DFT results

- YCu3Te3 (yttrium copper telluride) [R-3, no. 148], wavelength: 160: HSE06 with independent particles, at long wavelengths HSE06 independent-particle refractive index in the long-wavelength limit 3.13, static birefringence Δn (HSE06, IPA) 0.117
- chalcopyrite CuGaTe2 [I-42d], wavelength: 589: HSE06 with independent particles, at long wavelengths HSE06 independent-particle refractive index in the long-wavelength limit 3.01, static birefringence Δn (HSE06, IPA) 0.011 [observed: refractive index = 2.83 (at 2480 nm)]
- CuMnBr4 (copper manganese bromide) [I-4, no. 82], wavelength: 193: HSE06 with independent particles, at long wavelengths HSE06 independent-particle refractive index in the long-wavelength limit 1.93, static birefringence Δn (HSE06, IPA) 0.153
- Y3AlO6 [Cmc21], wavelength: 589: HSE06 with independent particles, at long wavelengths HSE06 independent-particle refractive index in the long-wavelength limit 1.837, static birefringence Δn (HSE06, IPA) 0.016
- NiPdF6 (nickel palladium fluoride) [R-3, no. 148], wavelength: 589: HSE06 with independent particles, at long wavelengths HSE06 independent-particle refractive index in the long-wavelength limit 1.86, static birefringence Δn (HSE06, IPA) 0.033
- Ca3SbBO3 [P6_3/mmc, no. 194], wavelength: 589: HSE06 with independent particles, at long wavelengths HSE06 independent-particle refractive index in the long-wavelength limit 2.22, static birefringence Δn (HSE06, IPA) 0.044
- Ba4Ta2O9 (barium tantalum oxide) [P6_3/m, no. 176], wavelength: 589: HSE06 with independent particles, at long wavelengths HSE06 independent-particle refractive index in the long-wavelength limit 1.87, static birefringence Δn (HSE06, IPA) 0.061
- orthorhombic CaTiO3, wavelength: 589: HSE06 with independent particles, at long wavelengths HSE06 independent-particle refractive index in the long-wavelength limit 2.15, static birefringence Δn (HSE06, IPA) 0.003 [observed: refractive index = 2.38 (perovskite, at 589 nm, mean index), size of the birefringence = 0.017 (perovskite, at 589 nm)]
- ordered Mg0.5Cd0.5O [Pna2_1, no. 33], wavelength: 193: HSE06 with independent particles, at long wavelengths HSE06 independent-particle refractive index in the long-wavelength limit 1.82, static birefringence Δn (HSE06, IPA) 0.022
- YPdF6 (yttrium palladium fluoride) [P-1, no. 2], wavelength: 193: HSE06 with independent particles, at long wavelengths HSE06 independent-particle refractive index in the long-wavelength limit 1.61, static birefringence Δn (HSE06, IPA) 0.057
- β-Ge3N4 [P6_3/m, no. 176], wavelength: 589: HSE06 with independent particles, at long wavelengths HSE06 independent-particle refractive index in the long-wavelength limit 2.05, static birefringence Δn (HSE06, IPA) 0.029 [observed: Ge3N4 (Fd-3m): refractive index = 2.4 (Brillouin scattering combined with laser ultrasonics)]
- Mg2Ga2Te2S3 [P-3m1, no. 164], wavelength: 1310: HSE06 with independent particles, at long wavelengths HSE06 independent-particle refractive index in the long-wavelength limit 2.50, static birefringence Δn (HSE06, IPA) 0.052
- SrCaYBiO6 [P-1, no. 2], wavelength: 589: HSE06 with independent particles, at long wavelengths HSE06 independent-particle refractive index in the long-wavelength limit 1.94, static birefringence Δn (HSE06, IPA) 0.019
- γ-Sr2GeSe4, wavelength: 589: HSE06 with independent particles, at long wavelengths HSE06 independent-particle refractive index in the long-wavelength limit 2.32, static birefringence Δn (HSE06, IPA) 0.063
- Sn2O3 [R-3], wavelength: 589: HSE06 with independent particles, at long wavelengths HSE06 independent-particle refractive index in the long-wavelength limit 1.90, static birefringence Δn (HSE06, IPA) 0.051
- wurtzite MgTe, wavelength: 193: HSE06 with independent particles, at long wavelengths HSE06 independent-particle refractive index in the long-wavelength limit 2.24, static birefringence Δn (HSE06, IPA) 0.018
- AuInSe2 (gold indium selenide) [R-3m, no. 166], wavelength: 248: HSE06 with independent particles, at long wavelengths HSE06 independent-particle refractive index in the long-wavelength limit 2.68, static birefringence Δn (HSE06, IPA) 0.313
- O3-NaScO2, wavelength: 589: HSE06 with independent particles, at long wavelengths HSE06 independent-particle refractive index in the long-wavelength limit 1.81, static birefringence Δn (HSE06, IPA) 0.095
- MgHfO3 (magnesium hafnium oxide) [R-3, no. 148], wavelength: 589: HSE06 with independent particles, at long wavelengths HSE06 independent-particle refractive index in the long-wavelength limit 1.87, static birefringence Δn (HSE06, IPA) 0.073
- MgTeO4 [P2_1/c, no. 14], wavelength: 193: HSE06 with independent particles, at long wavelengths HSE06 independent-particle refractive index in the long-wavelength limit 1.86, static birefringence Δn (HSE06, IPA) 0.064
- LiScO2 (lithium scandium oxide) [I4_1/amd, no. 141], wavelength: 589: HSE06 with independent particles, at long wavelengths HSE06 independent-particle refractive index in the long-wavelength limit 1.87, static birefringence Δn (HSE06, IPA) 0.011
- Sc2O3 (scandium oxide) [R-3c, no. 167], wavelength: 589: HSE06 with independent particles, at long wavelengths HSE06 independent-particle refractive index in the long-wavelength limit 1.95, static birefringence Δn (HSE06, IPA) 0.051 [observed: Sc2O3 (Ia-3): refractive index = 1.994 (at 589 nm)]
- nitratine (NaNO3) [R-3c, no. 167], wavelength: 193: HSE06 with independent particles, at long wavelengths HSE06 independent-particle refractive index in the long-wavelength limit 1.53, static birefringence Δn (HSE06, IPA) 0.279 [observed: refractive index = 1.5 (nitratine, at 589 nm, mean refractive index), size of the birefringence = 0.251 (nitratite, at 589 nm, uniaxial negative)]